First-principles data

## Ni21Sb2P6 [Fm-3m, no. 225]
r²SCAN results
V/N: 12 Å³/atom

## ordered AuIn0.5Al0.5Se2 [I-4, no. 82]
r2SCAN+rVV10 results
V/N: 26 Å³/atom

## PdAs2O6 [P-31m]
GGA-PBEsol results
V/N: 11 Å³/atom

## Sb2S [P21/m, no. 11]
r2SCAN+rVV10 results
V/N: 32 Å³/atom

## HgAl2S4 [Fd-3m, no. 227]
r²SCAN results
V/N: 20 Å³/atom
expt.: HgAl2S4 (I-4): volume 22.07 Å³/atom (diffraction)

## GdTaO4 [I41/a]
r²SCAN results
V/N: 13 Å³/atom
expt.: GdTaO4 (P2/c): volume 12.61 Å³/atom (diffraction)

## Ta2CTe2 [P-3m1, no. 164]
LDA results
V/N: 19 Å³/atom

## Sr3MnRuO7 [Cmcm]
r²SCAN results
V/N: 13 Å³/atom

## Sr2Ti6O11N2 [C2/m, no. 12]
r²SCAN results
V/N: 12 Å³/atom

## Zr2NiCu [P21/m, no. 11]
r²SCAN results
V/N: 17 Å³/atom

## Sc2InSe [P63/mmc, no. 194]
r²SCAN results
V/N: 23 Å³/atom

## YIn2Pb [P4/mmm, no. 123]
r²SCAN results
V/N: 26 Å³/atom

## KLiO [P4/nmm, no. 129]
r2SCAN+rVV10 results
V/N: 13 Å³/atom

## PrNbO4 [C2/c, no. 15]
r2SCAN+rVV10 results
V/N: 14 Å³/atom

## TlNiS [I41/a]
LDA results
V/N: 18 Å³/atom

## MgMoB4 [P6/mmm, no. 191]
r2SCAN+rVV10 results
V/N: 9 Å³/atom

## Y2Rh12Si7 [P-3]
r²SCAN results
V/N: 15 Å³/atom

## La3SiBr3 [I4132]
r2SCAN+rVV10 results
V/N: 32 Å³/atom
expt.: volume 32.08 Å³/atom (diffraction)

## Ni47Ge17 [I4/mmm], no spin
r²SCAN results
V/N: 11 Å³/atom

## antifluorite Li2Se
r²SCAN results
V/N: 18 Å³/atom
expt.: volume 18.05 Å³/atom (diffraction)

## chalcopyrite NaPN2 [I-42d, no. 122]
r²SCAN results
V/N: 11 Å³/atom
expt.: volume 10.78 Å³/atom (diffraction)

## ScBC [P63/mmc, no. 194]
r2SCAN+rVV10 results
V/N: 9 Å³/atom

## MnAl7W8O32 [Cm, no. 8]
r2SCAN+U results
V/N: 10 Å³/atom

## Mg2Ag3Ga [P2/m, no. 10]
BEEF-vdW results
V/N: 19 Å³/atom